[GGA-PBE] wurtzite aluminum arsenide, (10-10) surface plane, film thickness 3.5 Å: electron affinity (EA) = 3.2 eV; vs experiment: AlAs (zincblende, F-43m): electron affinity 3.5 eV (298 K)
[GGA-PBEsol] Ni2CoSi6 (Immm), (100) surface plane, film thickness 3.8 Å: surface energy σ = 1.7 J/m2
[GGA-PBEsol] face-centered cubic ruthenium metal, (001) surface plane, film thickness 16.9 Å: vacuum work function = 5.0 eV; vs experiment: Ru (P63/mmc): work function 5.52 eV ((001) face, macroscopic work function)
[GGA-PBEsol] potassium phosphide (P6_3/mmc): calculated energy band gap = 0.5 eV
[vdW-DF2] manganese antimonide (P6_3/mmc), (10-10) surface plane, film thickness 13.8 Å: DOS near E_F (about ±0.2 eV) = 0.644 states/eV per atom, electron spin polarization in an energy window around E_F = -3.74 %, largest single-site spin moment (m_max) = 3.434 Bohr magnetons
[MACE-MPA-0 (machine-learned potential)] CdNaP (P6_3mc), neutral Cd vacancy, 24-atom simulation cell, with respect to the elemental phases: ΔE_f = 1.8 eV
[r²SCAN] wurtzite cadmium telluride, (11-20) surface plane, film thickness 9.2 Å: calculated direct band gap = 2.068 eV; vs experiment: CdTe (P63mc): band gap 1.47 eV (film, UV-Vis absorption)
[LDA] ordered W0.5Mo0.5O2 (P-6m2), neutral W vacancy, 24-atom supercell: total spin magnetic moment of the cell = 0.091 Bohr magnetons, largest single-site spin moment (m_max) = 0.021 Bohr magnetons
[LDA] CsCl-type HgLi (Pm-3m), (110) surface plane, film thickness 6.9 Å (remark: doubtful): vacuum work function = 4.0 eV
[GGA-PBEsol] ordered ZnS0.5Se0.5 (P6_3mc), (10-10) surface plane, film thickness 6.7 Å: mean nearest-neighbour (NN) spacing = 2.277 Å, film thickness t from the outermost nuclear positions = 6.294 Å, minimum atomic pair distance r_min = 2.237 Å
[GGA-PBE] HfTiSi2 (Pmc21), (010) surface, 5.1 Å film: DOS near E_F (about ±0.2 eV) = 1.122 states/eV per atom
[LDA] 211 MAX phase vanadium aluminum carbide: DOS near E_F (about ±0.4 eV) = 0.554 states/eV per atom
[GGA-PBE] Pb2ZrTiO6 (Amm2), (010) surface, 4.0 Å film: electron affinity (EA) = 3.4 eV
[GGA-PBE] Mg3AsP (Cmme) (remark: doubtful: it includes the strain energy of another functional's geometry): enthalpy of mixing ΔH_mix from the Pn-3m end members Mg3P2 and Mg3As2 = 1.438 meV/atom
[GGA-PBEsol] NaAg2 (Fd-3m): DOS near E_F (about ±0.4 eV) = 0.276 states/eV per atom
[GGA-PBE] PdTiSi2 (Pmn2_1), (100) surface plane, film thickness 7.8 Å: mean nearest-neighbour (NN) spacing = 2.502 Å, film thickness t from the outermost nuclear positions = 6.121 Å, minimum atomic pair distance r_min = 2.430 Å
[PET-OMat-S+D3(BJ) (machine-learned potential)] Na2LaLuS4 (C2/m), (010) surface, 6.1 Å film: surface energy σ = 1.1 J/m2
[r2SCAN+SOC] ordered Sb2S1.5Te1.5, neutral S on the Sb site (next to 2 S and 4 Te) in a sheet, 20-atom simulation cell, with respect to the elemental phases (remark: doubtful: it includes the strain energy of another functional's geometry): ΔE_f = 0.9 eV
[PET-OMat-S (machine-learned potential)] CdSiCTe (R3m), (11-20) surface plane, film thickness 7.8 Å: surface energy σ = 0.4 J/m2
[r²SCAN] Ti2NbVN4 (Pmmm), H substituting for N (next to 2 Nb and 4 Ti), 12.5% H: DOS near E_F (about ±0.4 eV) = 0.543 states/eV per atom
[SevenNet-0+D3(BJ) (machine-learned potential)] Bi3SbSe2Te4 (Cm): lowest q = 0 optical phonon frequency ν_opt (minus sign if imaginary) = 28.83 1/cm
[GGA-PBE] NiPdCo (P3m1), (11-20) surface plane, film thickness 5.3 Å: mean nearest-neighbour (NN) spacing = 2.419 Å, film thickness t from the outermost nuclear positions = 4.201 Å, minimum atomic pair distance r_min = 2.343 Å
[PET-OMAD-S (machine-learned potential)] ordered PtSSe0.5Te0.5 (P3m1), P replacing Se, 1 of 4 replaced (remark: doubtful: it includes the strain energy of another functional's geometry): energy of substitution = 0.2 eV
[LDA] Fe2CoNi (Pmmm): net spin moment = 1.7 Bohr magnetons per atom
[GGA-PBE] magnesium telluride (I4/mmm), +1.5% biaxial strain in the (001) plane: calculated largest E_g near the Fermi energy = 0.291 eV, calculated HOMO-LUMO gap = 0.291 eV; vs experiment: unstrained MgTe (phase not stated): band gap 3.49 eV
[GGA-PBEsol] ordered CuInS0.5Se1.5 (C2), As replacing Se (site 2 of 2), dopant: As, 16.7%: calculated HOMO-LUMO gap = 0.000 eV
[GGA-PBE] antifluorite Mg2Sn (Fm-3m), (111) surface, 3.9 Å film (remark: doubtful: it includes the strain energy of another functional's geometry): surface energy σ = 0.5 J/m2
[HSEsol] ordered GeS0.5Se0.5, In replacing Ge (next to 2 S and 1 Se) in a sheet, 1 of 16 replaced (remark: doubtful): electron affinity (EA) = 4.3 eV
[r²SCAN] Ga2Al3P4As (Cm): hole effective mass (harmonic mean over directions) = 0.293 m0
[LDA] MoReS2Te2 (P3m1), Bi replacing Te (next to 3 Re), 1 of 8 replaced: DOS near E_F (about ±0.4 eV) = 0.322 states/eV per atom
[GGA-PBE] ordered Zr0.5Ti0.5N (C2/m), (100) surface plane, film thickness 20.0 Å: mean nearest-neighbour (NN) spacing = 2.148 Å, film thickness t from the outermost nuclear positions = 17.91 Å, minimum atomic pair distance r_min = 1.984 Å
[PET-OMat-S (machine-learned potential)] lanthanum pentaphosphide (P2_1/m), neutral La vacancy, La-rich case, periodic cell with 36 atoms: ΔE_f = 5.1 eV